DFT results

[PBEsol] CsAuI4O12 (C2), N substituting for O (site 3 of 6), 2.78% N (remark: doubtful): theoretical max. energy gap near EF = 1.029 eV; vs lab value: undoped CsAuI4O12 (C2): band gap 2.6 eV
[HSE06] InGaZnO4 (R3m), Se substituting for Ga, 1 in 4: theoretical max. energy gap near EF = 1.703 eV, theoretical gap between the highest occupied and lowest unoccupied levels = 1.703 eV, M_tot per cell = 1 Bohr magnetons, maximum atom-resolved spin moment = 0.454 Bohr magnetons; vs lab value: undoped InGaZnO4 (R-3m): band gap 3.5 eV (single crystal)